{"formula": "Ag4Zn", "sg": "C2/m", "xc": "PBEsol", "bulk modulus [GPa]": 118}
{"formula": "cubic MgPdZnZr", "sg": "F-43m, cubic", "case": "neutral Mg vacancy, 32-atom host supercell", "xc": "PBEsol", "density of states within about 0.4 eV of the Fermi energy [states/eV per atom]": 0.528}
{"formula": "tetragonal AuLa2Sb4", "sg": "P-4m2, tetragonal", "xc": "PBEsol", "single-crystal elastic constant C33 [GPa]": 87.19, "single-crystal elastic constant C44 [GPa]": 32.60, "polycrystalline Poisson's ratio ν (Hill average)": 0.295}
{"formula": "tetragonal BaBiSbZn", "sg": "I4/mmm, tetragonal", "case": "(100) facet, 4.5 Å thick layer", "xc": "HSE06", "CBM depth below vacuum [eV]": 3.8}
{"formula": "TiVO4", "sg": "Imm2", "case": "(010) surface, 9.4 Å film", "xc": "LDA+U", "max. atomic spin moment ms [μ_B]": 0.879}
{"formula": "rhombohedral AlN2Ti", "sg": "R-3m, rhombohedral", "case": "(11-20) facet, 4.3 Å thick layer", "xc": "MACE-MPA-0 (machine-learned potential)", "E_surf [J/m²]": 2.6}
{"formula": "rhombohedral LaPSZn", "sg": "R-3m, rhombohedral", "case": "neutral Zn-on-La antisite, 32-atom host supercell", "xc": "r²SCAN+D3(BJ)", "calculated largest spacing between adjacent energy levels near the Fermi level [eV]": 0.567, "calculated energy gap between occupied and unoccupied states [eV]": 0.000}
{"formula": "trigonal Ge2Hf3SiTi3", "sg": "P31m, trigonal", "case": "neutral Hf-on-Ti antisite, 27-atom supercell, referenced to the pure elements", "xc": "mBEEF", "remark": "doubtful: it includes the strain energy of another functional's geometry", "E_form [eV]": 0.3}
{"formula": "monoclinic InO4W", "sg": "P2_1/c, monoclinic", "case": "(001) facet, 10.6 Å thick layer", "xc": "MS1", "calculated band gap [eV]": 1.5}
{"formula": "rhombohedral CaSnO3 (calcium stannate)", "sg": "R-3, rhombohedral", "case": "Mo at the Sn position, substitution level 1/6", "xc": "r2SCAN", "net μ_spin per cell [μ_B]": 2}
{"formula": "orthorhombic AgCo3Nb2", "sg": "Ama2, orthorhombic", "xc": "PBEsol", "calculated band gap [eV]": 0.0}
{"formula": "trigonal BaGaGeH", "sg": "P3m1, trigonal", "case": "(11-20) facet, 10.8 Å thick layer", "xc": "r2SCAN", "E_surf [J/m²]": 0.7}
{"formula": "Na2UI6", "sg": "R-3", "xc": "r²SCAN+SOC", "magnetic moment [Bohr magnetons per atom]": 0.2}
{"formula": "ZrTi2Al5", "sg": "C2/m", "case": "neutral Zr vacancy, 32-atom cell, from the pure elements", "xc": "PBEsol", "remark": "doubtful: it relaxed to a cell whose proportions differ from the given one's by over 8%", "E_form [eV]": 2.9}
{"formula": "hexagonal GaHf6P2", "sg": "P-62m, hexagonal", "case": "(10-10) facet, 6.2 Å thick layer", "xc": "HISS", "calculated band gap [eV]": 0.0}
{"formula": "Ba2YCu4O8", "sg": "Cmmm", "case": "Co substituting for Cu (site 1 of 2), 12.5% Co", "xc": "r²SCAN+rVV10", "spin polarization around the Fermi energy [%]": -12.98, "net μ_spin per cell [μ_B]": 3.022, "max. atomic spin moment ms [μ_B]": 1.746}
{"formula": "trigonal Al3Ge2Sc3Zn", "sg": "P31m, trigonal", "case": "neutral Al interstitial, 27-atom host supercell", "xc": "PBEsol", "density of states within about 0.4 eV of the Fermi energy [states/eV per atom]": 0.469}
{"formula": "trigonal CNb2STe", "sg": "P3m1, trigonal", "case": "sheet, 1-layer-thick film", "xc": "r²SCAN+D3(BJ)", "remark": "doubtful", "electron work function [eV]": 5.9}
{"formula": "Mg3WPt12", "sg": "P4/mmm", "case": "Sn substituting for Mg (site 1 of 2), 1 in 6", "xc": "PBEsol", "density of states within about 0.4 eV of the Fermi energy [states/eV per atom]": 0.624}
{"formula": "tetragonal GeMnSr", "sg": "P4/nmm, tetragonal", "case": "(100) facet, 9.9 Å thick layer", "xc": "PBEsol", "electron work function [eV]": 3.0}
{"formula": "Si2CGe", "sg": "Pmc21", "xc": "PBEsol", "cell volume per atom [Å^3/atom]": 15}
{"formula": "tetragonal Al5IrTi", "sg": "P4/mmm, tetragonal", "case": "Ru at the Ir position, substitution level 1/4", "xc": "HISS", "density of states within about 0.4 eV of the Fermi energy [states/eV per atom]": 0.266}
{"formula": "L12 NbRh3", "case": "Na at the Nb position, 12.5% Na substitution", "xc": "r2SCAN", "lattice parameter a [Å]": 3.868, "doped-site bond distance d_avg, averaged over the 12 nearest neighbours [Å]": 2.778, "ΔV_atom/V_atom [%]": 0.121}
{"formula": "CrVO4-type indium vanadate", "xc": "HSE06", "lattice parameter a [Å]": 5.718, "cell length b [Å]": 8.581, "unit-cell parameter c [Å]": 6.663, "measured": "a = 5.765, b = 8.542, c = 6.592 Å (on the paper's own axes)"}